compound	space group	lab value	functional	result
MnRuO7S	P-1	-	r²SCAN+U+rVV10	volume 11.4 Å³/atom
Ag2CuPO4	P-1	-	r²SCAN+rVV10	heat of formation -1.28 eV atom⁻¹
V2CrFeLiCsO9	P2_1/m	-	r²SCAN	shear modulus 19 GPa; Young's modulus 50 GPa
HfFe2Pt5	P4/mmm	-	r²SCAN	volume 15.0 Å³/atom
RuPdYO5	C2/c	-	r²SCAN	ρ_calc 5.87 g/cm3; formation energy with respect to competing phases 264 meV/atom; atomization energy per atom 5.21 eV atom⁻¹
Zr2CuN3	P2_1/m	-	r²SCAN	net magnetization 0.00 Bohr magnetons per atom
Cs3LiGe4	Pnma	-	HSE	calculated band-gap energy 1.61 eV
Sc2YLaO6	Pmn2_1	-	r²SCAN	volume 12.8 Å³/atom
Sb4Si2Te3	P-3m1	-	HSE06 with spin-orbit coupling	bandgap calculated using HSE06 with SOC 0.06 eV; E_inv (HSE06, negative for inverted bands) 0.06 eV
VHfMg2	P4/nmm	-	r²SCAN	maximum atomic magnetic moment μ_max 1.81 μ_B
Ba2YBiO6	C2/m	Ba2YBiO6 (Fm-3m): volume 15.73 Å³/atom (diffraction)	r²SCAN+rVV10	volume 15.7 Å³/atom
Ga2ScN3	Imm2	-	r²SCAN	ρ_calc 5.34 g/cm3; formation energy with respect to competing phases 267 meV/atom; atomization energy per atom 4.91 eV atom⁻¹
WCr2Se5	P312	-	r²SCAN+rVV10	heat of formation -0.70 eV atom⁻¹
Mn5FeIr2	P4/mmm	-	r²SCAN	net magnetization 0.78 Bohr magnetons per atom
Sc2MgFeRh2	P-3m1	-	r²SCAN	calculated band-gap energy 0.00 eV
Ta2SiO7	C2	-	r²SCAN+rVV10	ρ_calc 6.91 g/cm3; formation energy with respect to competing phases 11 meV/atom; atomization energy per atom 7.24 eV atom⁻¹